DFT results

GaAl2P3 [I-4m2] was studied in WC, where its hole eff. mass (directional harmonic avg.) equals 0.296 m_e.
CuZnO2 [I-42d] was studied in SevenNet-0 (machine-learned potential), where its formation energy per atom equals -0.92 eV atom⁻¹.
Within PBEsol, ZrTi3N4 [Pm-3m] is found to have a lattice parameter a of 4.314 Å, a density of 6.017 g/cc and a ⟨d_NN⟩ of 2.157 Å.
Within r2SCAN, Cu3Sn [Pm-3m] (on the lattice of Pt3Sn) is found to have a DOS within ~0.2 eV of E_F of 0.317 states/eV per atom and a ⟨v_F⟩ of 10.67 10⁵ m/s.
Measurements on unstrained BAs (cubic (zinc blende), F-43m) find a band gap of 1.82 eV (single crystal, 300 K, UV-visible absorption). cubic BAs [F-43m] (+2.4% uniaxial strain along [001]) was studied in GW (G0W0 from PBE), where its calculated band-gap energy equals 1.57 eV.
CaMg2Bi2 [P-3m1] (at 4 gigapascals) was studied in GW (G0W0 from PBEsol), where its calculated minimum direct band gap equals 1.424 eV.
TaW [P4/mmm] ((3,3) superlattice) was studied in SevenNet-0 (machine-learned potential), where its volume per atom equals 17.2 A^3/atom.
GaAlN2 [R-3m] was studied in PBEsol, where its bulk modulus K equals 248 GPa.
Within HSE06, zinc-blende SiGe (ε_biax = -0.5% in the (001) plane) is found to have a calculated minimum direct band gap of 2.687 eV.
When LiI (Fm-3m) is measured, the band gap is 6.0 eV. LiI (lithium iodide) [Cmcm] was studied in GLLB-SC, where its calculated minimum direct band gap equals 7.000 eV.
Within PBEsol, fluorite cerium(IV) oxide (+2% [111] uniaxial strain) (remark: doubtful) is found to have a hole eff. mass (directional harmonic avg.) of 1.356 m_e.
PtAgCu2 [I-4m2] was studied in MACE-MPA-0 (machine-learned potential), where its volume per atom equals 14.5 A^3/atom.